PBE+D3(BJ) run on hexagonal H₂CdO₂ finished: compression modulus = 49 GPa [expt.: bulk modulus = 37.6 GPa (powder, 300 K, X-ray diffraction in a diamond anvil cell)]
SevenNet-l3i5 (machine-learned potential) run on IrCo₂Si₆ in P3̄m1, No. 164, under 5 GPa finished: atomic volume = 13.2 Å3/atom